diniobium carbide (#164); DFT-PBE (remark: without LO-TO splitting); highest zone-center phonon 605 cm⁻¹
InGaPAs (P3m1), +1.2% biaxial strain in the (0001) plane; DFT-PBEsol (remark: without LO-TO splitting); highest zone-center phonon 313 cm⁻¹
Al1 As2 Ga2 P1 (#44); DFT-PBEsol (remark: without LO-TO splitting); highest zone-center phonon 423 cm⁻¹
NiAs-type MoN (P63/mmc); DFT-PBEsol (remark: without LO-TO splitting); highest zone-center phonon 589 cm⁻¹
Al2 Nb1 Ni1 (#139); MACE-MPA-0 (machine-learned potential) (remark: doubtful: it relaxed to a cell whose proportions differ from the given one's by over 8%; without LO-TO splitting); highest zone-center phonon 311 cm⁻¹
TiNbSe4 (Cmmm); MACE-MPA-0 (machine-learned potential) (remark: without LO-TO splitting); highest zone-center phonon 245 cm⁻¹
tetragonal hafnium oxide, (001) plane strained biaxially by -3.6%; DFT-PBEsol (remark: without LO-TO splitting); highest zone-center phonon 750 cm⁻¹; vs measured: unstrained HfO2 (P21/c): highest zone-centre phonon = 773 cm⁻¹ (Raman scattering)
Au4 Br1 N1 (#215); revPBE (remark: without LO-TO splitting); highest zone-center phonon 607 cm⁻¹